First-principles data

Measurements on ZnSiN2 (Pna21) find a = 5.246, b = 6.28, c = 5.022 Å (powder XRD, on the paper's own axes). According to B3LYP, orthorhombic ZnSiN2 in Pna21 has a lattice constant a of 5.278 Å, a lattice constant b of 6.310 Å and a lattice constant c of 5.059 Å.

Experimentally, PtHg2 (P4/mmm) has a = 4.68, c = 2.91 Å. According to HSE06+D3, PtHg$_{2}$ in P4/mmm has a lattice constant a of 4.661 Å and a lattice constant c of 2.938 Å.

According to HSE06+D3, K$_{2}$EuGeSe$_{5}$ in P2$_{1}$/c has a lattice constant a of 11.591 Å, a lattice constant b of 9.766 Å, a lattice constant c of 8.728 Å and a cell angle β of 91.38 degrees.

In the lab, CaFeSi2O6 (C2/c) shows a = 9.843, b = 9.007, c = 5.24 Å (1.4 K, powder neutron diffraction, on the paper's own axes). At the vdW-DF3-opt2 level, clinopyroxene CaFeSi$_{2}$O$_{6}$ shows a lattice constant a of 9.949 Å, a lattice constant b of 8.848 Å, a lattice constant c of 5.190 Å and a cell angle β of 103.50 degrees.

When CaI2 (P-3m1) is measured, a = 4.489, c = 6.974 Å. According to r2SCAN+D4, CaI$_{2}$ in P$\bar{3}$m1 has a lattice constant a of 4.490 Å and a lattice constant c of 7.055 Å.

Experiment gives Rh2O3 (R-3c) a = 5.108, c = 13.87 Å (corundum, low-temperature modification). According to LDA, Rh2O3 in R-3c has a lattice constant a of 5.067 Å and a lattice constant c of 13.681 Å.

In the lab, YVO4 (I41/amd) shows a = 7.118, c = 6.289 Å (zircon type, single crystal). At the r2SCAN0 level, zircon-type YVO$_{4}$ shows a lattice constant a of 7.088 Å and a lattice constant c of 6.253 Å.

Experiment gives Ba3Bi2TeO9 (P-3c1) a = 6.183, c = 14.864 Å (diffraction). According to r2SCAN, Ba$_{3}$Bi$_{2}$TeO$_{9}$ in P$\bar{3}$c1 has a lattice constant a of 6.211 Å and a lattice constant c of 14.811 Å.